Calculated properties

A Br_{Se} center (site 3 of 3) in Sc5Se5Te (P-1) (1 in 15) was studied in PBEsol, where its average DOS within approximately ±0.4 eV of the Fermi level equals 0.498 states/eV per atom.
Nb substituting for Ti in HfZrTiNi4As4 (Pm) (1 in 4) was studied in HSE06, where its average DOS within approximately ±0.4 eV of the Fermi level equals 0.238 states/eV per atom.
A Si_{P} center in CaCu4P2 (R-3m) (1 in 8) was studied in r2SCAN+rVV10, where its average DOS within approximately ±0.4 eV of the Fermi level equals 0.212 states/eV per atom.
Within optB88-vdW, W (Pm-3n) is found to have an average DOS within approximately ±0.4 eV of the Fermi level of 0.413 states/eV per atom.
Ag substituting for Au in Hf2AuN (P63/mmc) (1 in 8) was studied in PBEsol, where its average DOS within approximately ±0.4 eV of the Fermi level equals 0.475 states/eV per atom.
Within r2SCAN, Fe3NiZr2 (P63/mmc) (remark: doubtful) is found to have an average DOS within approximately ±0.4 eV of the Fermi level of 0.847 states/eV per atom and a highest spin moment of any atom of 2.509 μ_B.
Within PBEsol, vanadyl molybdate (P4/n) (remark: doubtful) is found to have an average DOS within approximately ±0.4 eV of the Fermi level of 0.249 states/eV per atom, a near-EF spin polarization of 23.06 % and a highest spin moment of any atom of 0.541 μ_B. Experiment gives it an ordered moment of 0.41 μB (for V, 2 K, neutron powder diffraction).
Within HSEsol, a C_{N} center (site 2 of 4) in N3Ti2Zr (P-3m1) (1 in 24) is found to have an average DOS within approximately ±0.4 eV of the Fermi level of 0.303 states/eV per atom.